Simulation summary

formula; space group; method; atomic volume [Å^3/atom]; lab value
tetragonal BaTiO3; P4mm; DFT (PBE); 14; volume 12.86 Å³/atom (diffraction)